Task: estimate the LDA result for CsNaIn₂O₂ [Cm].
Answer: calculated min. direct gap 1.239 eV

Q: What does GW (G0W0 from r2SCAN) give for CdZn₃Te₄ [R3m] (+3% uniaxial strain along [11-20])?
A: The calculated min. direct gap is 2.031 eV.

Task: estimate the PBEsol result for Ba₂ZnO₂I₂ [C2/m] (on the lattice of Sr2ZnO2I2).
Answer: calculated min. direct gap 3.650 eV

Task: estimate the evGW0@r2SCAN result for Al₂BP₃ [P3m1].
Answer: calculated min. direct gap 2.361 eV

Task: estimate the LDA result for Pb₂CdS₂Se [Cm] (+1% biaxial strain in the (001) plane).
Answer: calculated min. direct gap 1.016 eV

Task: estimate the DD-r2SCANH result for Li2HfCl6 [P-31m] (on the lattice of Li2HfBr6).
Answer: calculated min. direct gap 7.827 eV

Q: What does HSE06 give for GaAlSe₂ [Pnma] (on the lattice of GaAlTe2) (remark: doubtful: a control may not isolate what it is meant to, or may not be quite as described)?
A: The calculated min. direct gap is 2.240 eV.

Task: estimate the HISS result for RbInSe [Cmcm].
Answer: calculated min. direct gap 0.640 eV and directionally averaged hole effective mass (harmonic mean) 0.126 m₀

Task: estimate the r2SCANh result for Cd₅SSeTe₃ [R3m].
Answer: calculated min. direct gap 1.083 eV

Q: What does DD-r2SCANH give for NaRbSeO₄ [I4̄]?
A: The calculated min. direct gap is 9.069 eV.

Q: What does HSE06+D3(BJ) give for Hf₂TiS₄Se₂ [P3m1]?
A: The calculated min. direct gap is 0.940 eV and the directionally averaged hole effective mass (harmonic mean) is 0.231 m₀.

In the lab, unstrained WO3 (P21/c) shows a smallest direct gap of 3.5 eV (direct optical gap, photoelectrochemical).
Q: What does DSH give for tungstic oxide [Pbcn] (+1% uniaxial strain along [100], other dimensions held)?
A: The calculated min. direct gap is 3.633 eV.

Q: What does HISS give for AlInGa₂N₃As [Cm]?
A: The calculated min. direct gap is 1.522 eV.

Q: What does HSE12+SOC give for Al₂SeSI₂ [P1̄]?
A: The calculated min. direct gap is 3.033 eV.

Task: estimate the HSE06 result for scandium oxysulfide [P3̄m1].
Answer: calculated min. direct gap 3.931 eV and directionally averaged hole effective mass (harmonic mean) 0.684 m₀

Q: What does HSE06 give for MgCd₄Se₃Te₂ [R3m]?
A: The calculated min. direct gap is 1.193 eV and the directionally averaged hole effective mass (harmonic mean) is 0.316 m₀.

Q: What does rSCAN give for ScInN₂ [R3̄m]?
A: The calculated min. direct gap is 2.969 eV.

Q: What does HSE06 give for Y2CN2O2 [P-3m1] (+3% biaxial strain in the (0001) plane, other dimensions held)?
A: The calculated min. direct gap is 4.966 eV.

Q: What does optPBE-vdW give for RbK₂NaBr₄ [P2/m] (+3% biaxial strain in the (001) plane, other dimensions held)?
A: The calculated min. direct gap is 3.921 eV.

Task: estimate the r²SCAN result for PbSn₄S₅ [C2/m] (on the lattice of PbSn4Se5).
Answer: calculated min. direct gap 0.166 eV

Q: What does rSCAN give for Cs₄ZnP₂ [R3̄m] (-1.6% biaxial strain in the (0001) plane)?
A: The calculated min. direct gap is 1.502 eV.

Task: estimate the B1WC result for NaClF [I4/mmm].
Answer: calculated min. direct gap 3.680 eV

Measurements on MgO2 (Pa-3) find an optical gap of 4.41 eV (nanostructure, UV-Vis absorption).
Task: estimate the r²SCAN result for magnesium peroxide [Pa3̄].
Answer: calculated min. direct gap 4.819 eV

Q: What does HSE03 give for Cu₂CaGeTe₄ [I4̄2m] (-0.8% biaxial strain in the (100) plane)?
A: The calculated min. direct gap is 1.454 eV, the E_strain is 0.440 meV per atom and the avg. in-plane stress (+ = tension) is -0.287 GPa.

Q: What does DD-r2SCANH give for MgZn₂S₂Te [Imm2] (-0.8% uniaxial strain along [100])?
A: The calculated min. direct gap is 2.678 eV.

Task: estimate the PBEsol result for Cs₂Sr₂PAs [P4mm].
Answer: calculated min. direct gap 1.230 eV

Q: What does HSE12s give for Al₄PSb₃ [P4̄m2] (on the lattice of Ga4PSb3)?
A: The calculated min. direct gap is 1.379 eV.

Measurements on unstrained CdS (wurtzite, P63mc) find a band gap of 2.42 eV (at Γ).
Task: estimate the PBEsol result for rock-salt CdS [Fm-3m] (+2% biaxial strain in the (001) plane, other dimensions held) (remark: doubtful: the gap is so narrow that the bands may be crossed or inverted).
Answer: calculated min. direct gap 1.531 eV

Q: What does HSE06 give for NaMgBO₃ [P1̄]?
A: The calculated min. direct gap is 5.924 eV.

Q: What does PBEsol0 give for Sc₂GaN₃ [P3̄m1]?
A: The calculated min. direct gap is 3.839 eV.

Task: estimate the PBEsol result for In₂GaAlP₃Sb [Cm] (+2% biaxial strain in the (001) plane, other dimensions held).
Answer: calculated min. direct gap 0.200 eV

Q: What does TASK give for PdMgF₆ [R3̄] (on the lattice of PdZnF6)?
A: The calculated min. direct gap is 2.438 eV.